Simulation summary

At the PBE+U level, MnSb2O6 (P321) shows a cell parameter a of 8.948 Å and a c-axis length of 4.805 Å. In the lab, MnSb2O6 (P321) shows a = 8.791, c = 4.718 Å (trigonal chiral P321, single crystal, 2 K, single-crystal neutron diffraction).
According to DFT (r2SCAN), the lead zirconium niobium oxide Pb3ZrNb2O9 (P4/mmm) has a cell parameter a of 4.090 Å, a c-axis length of 12.30 Å, a density of 8.415 g/cc, a nearest-neighbor distance averaged over all atoms of 2.203 Å, a shortest Zr–X distance (X in the first shell) of 2.045 Å and a longest Zr bond length in the first coordination shell of 2.109 Å.
According to DFT (PBEsol), the copper zinc hafnium selenide Cu2ZnHfSe4 (I-4) has a cell parameter a of 5.623 Å, a c-axis length of 11.34 Å, a density of 6.361 g/cc, a nearest-neighbor distance averaged over all atoms of 2.421 Å, a shortest Se–X distance (X in the first shell) of 2.400 Å and a longest Se bond length in the first coordination shell of 2.524 Å.
According to rev-vdW-DF2, CaSnZnO3 (P4mm) has a cell parameter a of 3.941 Å, a c-axis length of 12.05 Å, a density of 4.827 g/cc and a nearest-neighbor distance averaged over all atoms of 2.133 Å.
At the DFT (PBE) level, Zr4CN3 (Cmmm) (+1% axial strain in the [001] direction) shows a cell parameter a of 6.523 Å, a lattice constant b of 9.234 Å, a c-axis length of 3.305 Å, a density of 6.990 g/cc, a nearest-neighbor distance averaged over all atoms of 2.304 Å and a shortest Zr–X distance (X in the first shell) of 2.292 Å.
At the DFT (r2SCAN) level, ordered In0.5Ga0.5Te0.5Se0.5 (Ima2) (+2% axial strain in the [100] direction) shows a cell parameter a of 6.651 Å, a lattice constant b of 8.356 Å, a c-axis length of 8.319 Å, a density of 5.619 g/cc, a nearest-neighbor distance averaged over all atoms of 2.717 Å and a shortest In–X distance (X in the first shell) of 3.326 Å.
At the rev-vdW-DF2 level, the lead bismuth tantalum oxide Pb2BiTaO6 (Pmm2) shows a cell parameter a of 3.942 Å, a lattice constant b of 7.975 Å, a c-axis length of 5.394 Å, a density of 8.817 g/cc and a nearest-neighbor distance averaged over all atoms of 2.095 Å.
At the DFT (PBEsol) level, Cr2Tl intermetallic (I4/mmm) ((001) in-plane biaxial strain of -1.5%) shows a cell parameter a of 2.987 Å, a c-axis length of 9.802 Å, a density of 11.71 g/cc, a nearest-neighbor distance averaged over all atoms of 2.526 Å, a shortest Cr–X distance (X in the first shell) of 2.361 Å and a longest Cr bond length in the first coordination shell of 2.361 Å.
According to DFT (PBEsol), Sc2FeO3S (P-6m2) (non-spin-polarized) has a cell parameter a of 3.248 Å, a c-axis length of 10.35 Å, a density of 3.964 g/cc and a nearest-neighbor distance averaged over all atoms of 2.052 Å.
At the DFT (PBEsol) level, the lithium copper oxide LiCu3O2 (R-3m) shows a cell parameter a of 5.927 Å, a c-axis length of 7.359 Å, a density of 5.109 g/cc and a nearest-neighbor distance averaged over all atoms of 1.820 Å.
According to DFT (PBE), ordered Cs0.5K0.5Fe2As2 (Cmmm) (-1.5% axial strain in the [100] direction) has a cell parameter a of 5.231 Å, a lattice constant b of 15.16 Å, a c-axis length of 5.312 Å, a density of 5.479 g/cc, a nearest-neighbor distance averaged over all atoms of 2.580 Å and a shortest Fe–X distance (X in the first shell) of 2.342 Å.
At the DFT (LDA) level, GeSi2N4 (Pm) (-2% axial strain in the [010] direction) shows a cell parameter a of 7.758 Å, a lattice constant b of 2.898 Å, a c-axis length of 7.777 Å, a density of 4.045 g/cc, a nearest-neighbor distance averaged over all atoms of 1.742 Å and a shortest Si–X distance (X in the first shell) of 1.713 Å.
According to DFT (PBE), Sc3InN4 (C2/m) (+1.5% uniaxial strain along [001]) has a cell parameter a of 14.09 Å, a lattice constant b of 3.229 Å, a c-axis length of 10.81 Å, a density of 5.297 g/cc, a nearest-neighbor distance averaged over all atoms of 2.246 Å and a shortest N–X distance (X in the first shell) of 2.200 Å.
At the DFT (PBEsol) level, SrHf7 intermetallic (Pmm2) ((001) in-plane biaxial strain of +0.75%) shows a cell parameter a of 3.214 Å, a lattice constant b of 10.33 Å, a c-axis length of 5.627 Å, a density of 11.89 g/cc, a nearest-neighbor distance averaged over all atoms of 3.097 Å and a shortest Hf–X distance (X in the first shell) of 3.027 Å.
According to DFT (r2SCAN), MgScSe2I (I-4m2) (at p = 6 GPa) has a cell parameter a of 4.080 Å, a density of 4.444 g/cc, a nearest-neighbor distance averaged over all atoms of 2.585 Å, a shortest Mg–X distance (X in the first shell) of 2.515 Å, a longest Mg bond length in the first coordination shell of 2.515 Å and a relative volume change of -10.79 %.
According to DFT (PBEsol), HfNb3O8 (Cmmm) (+0.8% uniaxial strain along [100]) has a cell parameter a of 6.880 Å, a lattice constant b of 6.911 Å, a c-axis length of 6.015 Å, a density of 6.795 g/cc, a nearest-neighbor distance averaged over all atoms of 2.037 Å and a longest Nb bond length in the first coordination shell of 2.062 Å.